DFT results

Compound	Space group	System	Method	Remark	Magnetization M [μB per atom]	experiment
Mn2CoSn	F-43m	+2% biaxial strain in the (111) plane	optB88-vdW	doubtful: the run may have ended in a false, metastable or unconverged electronic or spin state	1.93	unstrained Mn2CoSn (F-43m): saturation moment per atom 0.745 μB (polycrystal, 5 K, SQUID)
cubic MnZn3O4	P-43m, no. 215	-	r²SCAN+rVV10	-	0.62	-
tetragonal CoNi2Ga	P4/mmm, no. 123	at the lattice parameters of PtNi2Ga	LAK	-	0.63	-
tetragonal Rb2MnI5Br	I4mm, no. 107	-	r2SCAN meta-GGA	-	0.34	-
tetragonal VNi5	P4/mmm, no. 123	-	DFT-LDA	-	0.29	-
Cd3MnSe4	R3m	-	PBEsol+SOC	not the ground state	0.62	-
tetragonal DyRu2P2	I4/mmm, no. 139	-	r2SCAN meta-GGA	-	0.93	-
orthorhombic CrFeCoGaC	Pmmm, no. 47	-	HSE06 hybrid DFT	-	1.35	-